{"formula": "Li₅O₅Sb", "sg": "C2/m", "xc": "vdW-DF-cx", "average electron effective mass [m_e]": 0.52}
{"formula": "ordered Si₀.₅Ge₀.₅", "sg": "Cm", "case": "-0.8% (010) biaxial strain", "experiment": "Si0.5Ge0.5 (diamond-type random alloy, Fd-3m): highest zone-centre phonon 490 cm⁻¹ (film, 300 K, Raman scattering)", "xc": "Tersoff (force field)", "remark": "without LO-TO splitting", "maximum zone-center phonon frequency (no LO-TO splitting) [cm-1]": 521}
{"formula": "ZrSiC2", "sg": "P3m1", "xc": "GGA-PBEsol", "formation enthalpy [eV atom⁻¹]": -0.04}
{"formula": "Ba₂O₆SnZr", "sg": "P4/mmm", "case": "+1% uniaxial strain parallel to [100]", "experiment": "unstrained BaZr0.5Sn0.5O3 (alloy, Pm-3m): band gap 4.2 eV (UV-vis diffuse reflectance at room temperature)", "xc": "HSE06@PBE", "calculated minimum vertical band gap [eV]": 4.229}
{"formula": "BiAs", "sg": "R3m", "case": "on the lattice of BiSb", "xc": "rVV10", "lowest zone-center optical phonon frequency (negative if imaginary) [cm-1]": 96.26}
{"formula": "Al", "sg": "I-43d", "experiment": "Al (Fm-3m): volume 16.60 Å³/atom (diffraction)", "xc": "GGA-PBEsol", "cell volume per atom [Å3/atom]": 17.3}
{"formula": "ordered AlP₀.₂As₀.₈", "sg": "R3m", "case": "(0001) in-plane biaxial strain of +1%, no out-of-plane cell relaxation", "xc": "GGA-PBEsol", "remark": "without LO-TO splitting", "maximum zone-center phonon frequency (no LO-TO splitting) [cm-1]": 427}
{"formula": "Al₆CoNiRu", "sg": "P3m1", "xc": "GGA-PBEsol", "lattice constant a [angstrom]": 4.014, "lattice constant c [angstrom]": 9.892, "calculated density [g/cc]": 4.579, "average distance from each atom to its closest neighbor [angstrom]": 2.435}
{"formula": "GaInO₆Sc₂", "sg": "P-3m1", "xc": "PW91", "average electron effective mass [m_e]": 0.29}
{"formula": "Nb2O5", "sg": "Pbam", "experiment": "Nb2O5 (orthorhombic, Pbam): band gap 3.5 eV", "xc": "r2SCAN0", "calculated minimum vertical band gap [eV]": 4.905}
{"formula": "FeCoPt", "sg": "Imm2", "case": "+2% uniaxial strain along [010], other dimensions held", "xc": "GGA-PBEsol", "density of states within about 0.2 eV of the Fermi energy [states/eV per atom]": 1.131, "avg. Fermi velocity v_F [10⁵ m/s]": 2.742, "spin polarization P close to the Fermi level [%]": -66.25, "maximum site-projected spin moment [Bohr magnetons]": 2.729, "ΔE vs. the undeformed cell [meV atom⁻¹]": 4.126, "uniaxial tensile stress (negative in compression) [GPa]": 5.318}
{"formula": "tetragonal BiOBr", "sg": "P4/nmm", "case": "+0.8% biaxial strain in the (001) plane", "xc": "r2SCAN meta-GGA", "average electron effective mass [m_e]": 0.38}
{"formula": "diamond cubic Si", "sg": "Fd-3m", "experiment": "smallest direct gap 3.4 eV (298 K, at Γ)", "xc": "HSE06@PBE", "calculated minimum vertical band gap [eV]": 3.299}
{"formula": "Ag₂NbO₆Ta", "sg": "R3", "xc": "PBE0@PBE", "calculated minimum vertical band gap [eV]": 4.464}
{"formula": "TaReS2Se2", "sg": "P-6m2", "xc": "PBE+D3(BJ)", "cell volume per atom [Å3/atom]": 19.3}
{"formula": "Cd₆S₃Se₂Te", "sg": "Cm", "case": "+1% uniaxial strain parallel to [100]", "xc": "PET-OMat-S (machine-learned potential)", "cell volume per atom [Å3/atom]": 29.1}